When MgTiPd2 (Fm-3m) is calculated with r2SCAN meta-GGA, the magnetization M is 0.00 μB/atom.
We ran r2SCAN, of the electrons alone, at long wavelengths on GaKS2 (R-3m) and found that its index of refraction (n) is 2.326 and its birefringence magnitude is 0.359.
When Pb3PdBa (I4mm) is calculated with r2SCAN meta-GGA, the V/N is 30.0 Å³/atom.
We ran HSE06 hybrid DFT on CaIrO3-type MgGeO3 and found that its theoretical band-gap energy is 4.73 eV. When MgGeO3 (Pbca) is measured, the optical gap is 5.68 eV (polycrystal, 295 K, diffuse reflectance).
We ran r2SCAN+rVV10 with independent particles and HSE06's gap, at long wavelengths on wurtzite ZnO (P63mc) and found that its static birefringence Δn (IPA) is 0.010 and its independent-particle refractive index in the long-wavelength limit is 1.95. Experiment gives ZnO (P63mc) a size of the birefringence of 0.016 (hexagonal, at 589 nm) and a refractive index of 2.029 (wurtzite, one of two listed values).
When SnTi3H2 (P42/mmc) is calculated with r2SCAN meta-GGA, the density is 5.79 g/cm^3, the E_compound − E_competing phases is 5 meV/atom, the E_coh is 4.14 eV/atom and the DOS at EF is 0.66 per eV per atom.
When Nb2BiNaS4 (R-3m) (wavelength: 633, thickness: 10) is calculated with r2SCAN, for the best-conducting or the mean polarisation, the lowest plasmon resonance energy (max-conductivity or avg. polarization) is 4.01 eV and the photon energy at which the interband ε2 reaches 1 for the best-conducting or the mean polarization is 0.43 eV.
We ran DFT-LDA on RbAlS2 (C2/c) and found that its reflectance at a wavelength of 58.4 nm from time-dependent density functional theory is 4.5 %, its reflectance at a wavelength of 30.4 nm from time-dependent density functional theory is 0.29 %, its 1/α at 58.4 nm (TDDFT) is 15.0 nm, its 1/α at 30.4 nm (TDDFT) is 103.0 nm and its optical penetration depth at 30.4 nm divided by that at 58.4 nm is 6.9.
When Li3MoF6 (R3) is calculated with r2SCAN+U (remark: the magnetic order is undecided), the largest local moment is 1.75 μ_B, the magnetization is 0.33 T and the energetic preference for ferromagnetism over the lowest-lying alternative ordering is 0.0 meV per magnetic atom.
We ran r2SCAN+rVV10 on InSCl (R3m) and found that its V/N is 24.6 Å³/atom.
When InPdMg (Pnma) is calculated with r2SCAN meta-GGA, the magnetization M is 0.00 μB/atom.
When Dy2Ga2As (R-3m) is calculated with PET-OMat, quasi-harmonic to first order (on a structure that the potential relaxed and DFT didn't), the αL (directional avg., 300 K, ML potential) is 12.4 ppm/K, the thermodynamic Grüneisen parameter at 300 K computed with a machine-learned interatomic potential is 1.46, the linear thermal expansion coefficient along the a axis at 300 K from a machine-learning potential is 7.2 ppm/K, the b-axis CTE at 300 K (ML potential) is 7.2 ppm/K and the linear thermal expansion coefficient αc at 300 K calculated with a machine learning interatomic potential is 22.6 ppm/K.
We ran r2SCAN, for the best-conducting or the mean polarisation on Pb3MgLi2 (P4/mmm) and found that its lowest plasmon resonance energy (max-conductivity or avg. polarization) is 12.76 eV.
When NbNa3S4 (I-42m) is calculated with r2SCAN with independent particles and HSE06's gap, where absorption reaches 1 per μm (remark: by direct transitions alone, 0.26 eV above the indirect gap), the optical absorption edge taken at α = 1 μm⁻¹ is 3.64 eV.
When orthorhombic inverse perovskite Sr3SiO is calculated with r2SCAN+rVV10, the coherence fraction κC/(κP + κC) at 300 K in vdW-corrected r2SCAN is 12 %, the mode-averaged phonon linewidth normalized by frequency at 300 K in r2SCAN with van der Waals corrections is 2.8 %, the phonon mean free path at 50% cumulative lattice thermal conductivity at 300 K (BTE, r2SCAN) is 7.1 nm, the direction-averaged phonon thermal conductivity of the isotopically pure crystal at 300 K from the Boltzmann transport equation with r2SCAN is 2.72 W/m-K, the τ_4ph⁻¹/τ_tot⁻¹ for heat-carrying modes (r2SCAN-BTE, T = 300 K) is 14 % and the maximum directional lattice thermal conductivity at 300 K from the Boltzmann transport equation with r2SCAN is 2.76 W/m-K.
When BeNiCoB (F-43m) is calculated with a learned potential, which relaxed it where DFT didn't, the MLIP equilibrium volume V0 is 7.99 Å³/atom, the E_form (relaxed and evaluated with an ML potential) is -0.281 eV/atom and the energy above hull (E_hull) from relaxation with only a machine learning interatomic potential is 130 meV/atom.
When NaTiVO5 (Cc) is calculated with HSE06 hybrid DFT, the theoretical minimum vertical gap between the valence and conduction bands is 4.13 eV.
We ran r2SCAN+rVV10 on Li2ZrBr6 (P-31m) and found that its static relative permittivity is 8.4.
We ran r2SCAN meta-GGA on alpha-MnAs (P63/mmc) and found that its E_form is -0.45 eV/atom. As measured, it has a formation enthalpy of -57.7 kJ/mol (NiAs type, 298 K).
We ran r2SCANh on TlCd2AsTe (P3m1) and found that its V/N is 30.0 Å³/atom.
When InRh3N (Pm-3m) is calculated with r2SCAN meta-GGA, the V/N is 13.7 Å³/atom.
We ran r2SCAN+rVV10 on KPt2As2 (C2/m) and found that its E_form is -0.46 eV/atom.
When Hg2Br (C2/m) (start: r²SCAN) is calculated with GW (G0W0 from r2SCAN), the theoretical band-gap energy is 0.81 eV.
When KSc3Bi2Te2 (R-3m) is calculated with DFT (PBEsol), the phonon-limited electrical resistivity at 300 K in the lowest-resistivity direction is 37.39 uOhm cm, the resistivity anisotropy ρ_max/ρ_min is 5.46, the electron-phonon resistivity at 77 K in the Ziman approximation is 8.42 uOhm cm, the temperature coefficient of the phonon-limited resistivity at 300 K is 0.36 % per K, the Drude relaxation time at 300 K is 27.4 fs and the PBEsol plasma energy is 1.86 eV.